First-principles data

Formula  Space group  System  Theory  Remark  Mean atomic volume [Å3/atom]  expt.
Mo2WS9  P-3m1  -  PET-MAD-S 1.6 (machine-learned potential)  -  25  -
silica (SiO2)  C2/c  -0.75% biaxial strain in the (001) plane  PBE+D3  -  14  unstrained SiO2 (C2/c): volume 17.22 Å³/atom (diffraction)
cobalt aluminide (CoAl)  R-3m  +1.5% uniaxial strain along [11-20]  GGA-PBEsol  -  12  -
ordered Ta0.25Nb0.75C  P-6m2  +1.6% biaxial strain in the (0001) plane  GGA-PBE  -  14  -
GaAlNP  P3m1  -1% uniaxial strain along [11-20]  MACE-MPA-0+D3(BJ) (machine-learned potential)  -  15  -
AlP  P63mc  at 10 GPa  MACE-MPA-0 (machine-learned potential)  -  19  -
TaWCo6  P4/mmm  -  GGA-PBEsol  -  11  -
hafnium silicon selenide (HfSiSe)  P4/nmm  -1% biaxial strain in the (001) plane  PET-OMat-S (machine-learned potential)  doubtful: it relaxed to a cell whose proportions differ from the given one's by over 8%  19  unstrained HfSiSe (P4/nmm): volume 18.27 Å³/atom (diffraction)
PbSiGe2  P-4m2  -  GGA-PBEsol  -  26  -
chalcopyrite magnesium silicon arsenide  I-42d  -  GGA-PBEsol  -  23  -
RuCuAl2  Cmme  +1.2% uniaxial strain along [100]  vdW-DF-C09  -  13  -
Ga2AlN3  Imm2  -  SevenNet-l3i5 (machine-learned potential)  -  11  -
Sr2HfTiO6  Pmm2  -1% uniaxial strain along [010]  GGA-PBEsol  -  13  -
TaTiW5Mo  R3m  -  DFT-LDA  -  15  -
Zr2GeSiO8  C2  -  GGA-PBE  -  25  -
ordered Mg0.75Zn0.25O  R-3m  -1.5% biaxial strain in the (10-10) plane  rigid-ion Morse (force field)  -  9  -
Al2SbF  P-6m2  -  rev-vdW-DF2  -  20  -
CaAgGaSb2  P3m1  -2% biaxial strain in the (0001) plane  MACE-MPA-0 (machine-learned potential)  -  27  -
ZrBr4  P2/c  -  DFT-LDA  -  29  -
WSiO4  I41md  -  DFT-LDA  -  9  -
AlB3N3P  P3m1  -  r2SCAN+D3(BJ)  -  13  -
Ga3AlSbAs3  Pm  -  GGA-PBEsol  -  24  -
GeIn2S2Te2  I-4m2  -  r²SCAN  -  27  -
RuSi2  Fm-3m  -  PW91  -  15  -
Y3PbC  Pm-3m  -  GGA-PBE  -  24  -
ZnSnO2  P4mm  -  DFT-LDA  -  16  -
Ba2SrTi3O9  Cm  +0.5% biaxial strain in the (001) plane  MACE-MPA-0+D3(BJ) (machine-learned potential)  -  13  -
Cr2MoO9  Cmmm  -  PET-MAD-S 1.6 (machine-learned potential)  -  13  -
TiTaMo6  P4/mmm  +3% uniaxial strain along [100]  EAM (force field)  -  16  -
δ-TaN  Fm-3m  -  vdW-DF-cx  -  11  TaN (P6/mmm): volume 11.31 Å³/atom (diffraction)
InAlAsSb  R3m  -  DFT-LDA  -  28  -
KNbO3  Pm-3m  +1.2% uniaxial strain along [111]  PET-MAD-S 1.6 (machine-learned potential)  -  13  unstrained KNbO3 (P4mm): volume 12.98 Å³/atom (diffraction)